{"formula": "tetragonal TiFe₂As", "sg": "I4/mmm", "xc": "DFT-PBE", "volume per atom [A^3/atom]": 12}
{"formula": "monoclinic TlAgZr₂Se₅", "sg": "P2₁/m", "xc": "r²SCAN+rVV10", "volume per atom [A^3/atom]": 27}
{"formula": "monoclinic CrVO₅", "sg": "Cc", "xc": "r²SCAN+U", "largest local moment [Bohr magnetons]": 0.98, "volume magnetization μ0M [T]": 0.17, "energy of the lowest non-ferromagnetic order relative to the ferromagnetic state [meV per magnetic atom]": 3}
{"formula": "double perovskite La₂MnCrO₆", "xc": "DFT-r2SCAN", "volume per atom [A^3/atom]": 12}
{"formula": "monoclinic CsTlMnO₃", "sg": "P2₁/m", "xc": "r²SCAN+U", "volume per atom [A^3/atom]": 22}
{"formula": "orthorhombic GdFe₄Be₂Al₆", "sg": "Immm", "xc": "DFT-r2SCAN", "magnetization M [Bohr magnetons per atom]": 0.1}
{"formula": "rhombohedral NaSbSe₂", "sg": "R3̄m", "xc": "r²SCAN+rVV10", "volume per atom [A^3/atom]": 25}
{"formula": "monoclinic Sr₂IrNbO₆", "sg": "C2/m", "xc": "DFT-r2SCAN", "ρ [g/cc]": 7.32, "signed distance to the hull of all other phases (positive above) [meV/atom]": 4, "cohesive energy of the solid [eV/atom]": 6.04}
{"formula": "orthorhombic Li₅SiN₃", "sg": "Imm2", "xc": "DFT-HSE06", "theoretical minimum direct band gap [eV]": 3.64}
{"formula": "hexagonal CsPaSe₃", "sg": "P6₃/mmc", "xc": "DFT-HSE06", "theoretical band gap Eg [eV]": 1.4}
{"formula": "tetragonal SrBe₂WO₆", "sg": "I4₁/a", "xc": "DFT-HSE06", "theoretical band gap Eg [eV]": 4.8}
{"formula": "Cs2AuSF", "sg": "Cmcm", "xc": "DFT-HSE06", "theoretical minimum direct band gap [eV]": 2.60, "ρ [g/cc]": 4.88, "signed distance to the hull of all other phases (positive above) [meV/atom]": 23}
{"formula": "SrHgCdF6", "sg": "Imm2", "xc": "r²SCAN+rVV10", "magnetization M [Bohr magnetons per atom]": 0.0}
{"formula": "FeGa2", "sg": "I4/mmm", "xc": "DFT-r2SCAN", "ρ [g/cc]": 6.94, "signed distance to the hull of all other phases (positive above) [meV/atom]": 54, "cohesive energy of the solid [eV/atom]": 3.50, "DOS at EF [per eV per atom]": 0.41}
{"formula": "cubic MnRuPt₆", "sg": "Fm3̄m", "xc": "DFT-r2SCAN", "theoretical band gap Eg [eV]": 0.0}
{"formula": "triclinic Mg₃Sn₂P₄Te", "sg": "P1", "xc": "r²SCANh", "formation enthalpy [eV/atom]": -0.5}
{"formula": "cubic titania", "sg": "Fd3̄m", "case": "without spin polarization", "xc": "r²SCAN+U", "ρ [g/cc]": 3.60, "measured": "TiO2 (rutile, P42/mnm): density 4.2 g/cm³"}
{"formula": "monoclinic Pd₈PtAs", "sg": "C2/m", "xc": "DFT-PBE", "formation enthalpy [eV/atom]": -0.1}
{"formula": "K2ZnF4", "sg": "I4/mmm", "xc": "DFT-HSE06", "magnetization M [Bohr magnetons per atom]": 0.0}
{"formula": "monoclinic HgNiF₅", "sg": "C2/m", "xc": "r²SCAN+U", "formation enthalpy [eV/atom]": -1.7}
{"formula": "orthorhombic strontium azide", "sg": "Fddd", "xc": "r²SCAN+rVV10", "volume per atom [A^3/atom]": 15}
{"formula": "La2Ir3Si3", "sg": "I-4m2", "xc": "DFT-PBE", "volume per atom [A^3/atom]": 19}
{"formula": "tetragonal silver(I) selenide", "sg": "I4̄m2", "xc": "DFT-PBE", "formation enthalpy [eV/atom]": 0.0, "measured": "Ag2Se (P212121): formation enthalpy -42.72 kJ/mol (powder, 298.15 K, EMF of solid-state galvanic cells)"}
{"formula": "LiSbS2", "sg": "R-3m", "xc": "DFT-HSE06", "theoretical minimum direct band gap [eV]": 1.44}
{"formula": "monoclinic HfBrCl", "sg": "P2₁/m", "xc": "DFT-HSE06", "theoretical minimum direct band gap [eV]": 1.11}
{"formula": "C4H6S4", "sg": "P-1", "xc": "r²SCAN+rVV10", "volume per atom [A^3/atom]": 13}
{"formula": "antiperovskite Sm₃SnN", "xc": "the Hubbard-I limit (on PBEsol, with multiplets scaled to measurement)", "4f electron-addition energy relative to the Fermi level [eV]": 0.90, "Ln valence from DFT+Hubbard-I": 3}
{"formula": "cubic FeCoNiSi", "sg": "F4̄3m", "xc": "DFT-r2SCAN", "theoretical band gap Eg [eV]": 0.0}
{"formula": "orthorhombic K₃Te₇", "sg": "Cmmm", "xc": "DFT-PBEsol", "volume per atom [A^3/atom]": 38}
{"formula": "monoclinic Y₃ThPSe₅", "sg": "P2₁/m", "xc": "r²SCAN+rVV10", "remark": "the crystal is unstable", "reaction energy ΔE_rxn for decomposition releasing Se(s) [eV per Se atom]": 1.42}
{"formula": "Zr4TiRu6As6", "sg": "Im-3m", "xc": "DFT-PBE", "magnetization M [Bohr magnetons per atom]": 0.0}
{"formula": "Heusler Co₂MnSi", "sg": "Fm3̄m", "case": "double counting: fixed, kelvin: 600", "xc": "PBEsol+DMFT at 600 K with a fixed double counting", "DMFT magnetic-ion character of the band-edge states (lesser of the two edge values, 0 if there is no gap or a broad band defines it) [%]": 0.0}